wurtzite zinc telluride [P6_3mc] was studied in r²SCAN+D3(BJ), where its computed E_g^dir equals 1.998 eV. As measured, ZnTe (P63mc) has a band gap of 2.3 eV (nanostructure, micro-photoluminescence of single nanowires at room temperature).
Within rev-vdW-DF2, tungstenite (tungsten(IV) sulfide) [P6_3/mmc] (uniaxially strained by +2% along [1-100], zero transverse strain) is found to have a computed E_g^dir of 1.675 eV. As measured, unstrained WS2 (P63/mmc) has a smallest direct gap of 1.97 eV (spectroscopic ellipsometry).
Na2GeN2 [I4/mmm] was studied in DFT (LDA), where its computed E_g^dir equals 0.615 eV.
Ca3Hf2ZrO9 [Cmmm] was studied in HISS+SOC, where its computed E_g^dir equals 6.315 eV.
GaAlO3 [R-3] was studied in r²SCAN+D3(BJ)-ATM, where its computed E_g^dir equals 5.188 eV. As measured, GaAlO3 (alloy, R-3c) has a band gap of 6.45 eV (film, XPS energy-loss onset).
magnesium telluride [R-3m] was studied in HSE06+D3, where its computed E_g^dir equals 3.011 eV. As measured, MgTe (zincblende, F-43m) has a band gap of 3.4 eV (direct, low temperature).
CuAu-ordered GaAlN2 [P-4m2] was studied in DFT-HSE06, where its computed E_g^dir equals 4.174 eV.
MgYScHfO6 [R3] (-2.4% (0001) biaxial strain) was studied in DD-r²SCANH, where its computed E_g^dir equals 7.628 eV.
LiVF6 [Fm-3m] was studied in DD-PBE0, where its computed E_g^dir equals 8.008 eV.
Within DSH+SOC, LuMoO4Cl [P-1] (+2% (001) biaxial strain, out-of-plane dimension fixed) is found to have a computed E_g^dir of 5.617 eV.
Within DFT-HSE06, Li2YO6I [R-3] (at 8 GPa) is found to have a computed E_g^dir of 5.384 eV.
Within LC-ωPBE, MgCd2Hg2Se5 [R3m] (remark: doubtful: differences from other cells or methods may come from unequal k-meshes, smearings or other settings) is found to have a computed E_g^dir of 6.322 eV.